Computed values

When LaB6 (Pm-3m) is calculated with r²SCAN, the lowest zone-center optical phonon frequency (negative if imaginary) is 192.7 cm-1.
When Ge1 Sc2 Te4 (Cmme, No. 67) is calculated with PBE0, the calculated band-gap energy is 1.11 eV.
When ordered Hf0.5Zr0.5C (R-3m, No. 166) (+2% equibiaxial strain in (0001), other strain components zero) is calculated with DFT-LDA, the average DOS within approximately ±0.2 eV of the Fermi level is 0.149 states/eV per atom, the elastic strain energy is 17.59 meV/atom and the mean in-plane stress σ∥ (positive = tensile) is 11.46 GPa.
We ran MACE-MPA-0 (machine-learned potential) on Al1 Rh3 (P-6m2, No. 187) and found that its cell volume per atom is 14.0 A^3/atom.
We ran rSCAN on Co7 Si4 (P-6m2, No. 187) (remark: doubtful) and found that its cell volume per atom is 11.2 A^3/atom.
When As5 In6 P1 (Pm, No. 6) (under +1.5% shear between [001] and [100]) is calculated with MACE-MPA-0 (machine-learned potential), the elastic strain energy is 0.392 meV/atom and the τ_shear is 0.283 GPa.
When silicon carbide (Imm2, No. 44) (biaxially strained by -1.5% in the (001) plane) is calculated with Tersoff (force field) (remark: doubtful: it relaxed to a cell whose proportions differ from the given one's by over 8%), the cell volume per atom is 10.2 A^3/atom. When unstrained SiC (R3m) is measured, the volume is 10.33 Å³/atom (diffraction).
We ran GGA-PBE on CsCl-type AgLi and found that its elastic modulus C44 is 29.87 GPa and its νH is 0.348.
We ran PET-OMat-S (machine-learned potential) on Ti6AlSiC4 (P-6m2) (-1% uniaxial strain along [1-100]) and found that its elastic strain energy is 1.188 meV/atom and its uniaxial normal stress (compression negative) is -3.021 GPa.
We ran PBEsol+U on Co1 O1 Pd1 Te1 (R3m, No. 160) (cell parameters taken from PdCoOSe) and found that its magnetization M is 0.61 μ_B/atom.
When Ga3AlN4 (P-43m) (+1.6% biaxial strain in the (001) plane, other dimensions held) is calculated with HSE06@PBE, the calculated band-gap energy is 3.33 eV. Experiment gives Al0.25Ga0.75N (alloy) an optical gap of 4.2 eV (film, nanostructure, 10 K, approximate absorption edge, waveguide layer in GaN quantum dot heterostructure, photoluminescence excitation).
When Bi1 Cu1 P2 Se6 (P-31c, No. 163) (uniaxial strain ∥ [11-20]: +1.5%) is calculated with PBE+D3(BJ), the average lateral strain is -0.527 %.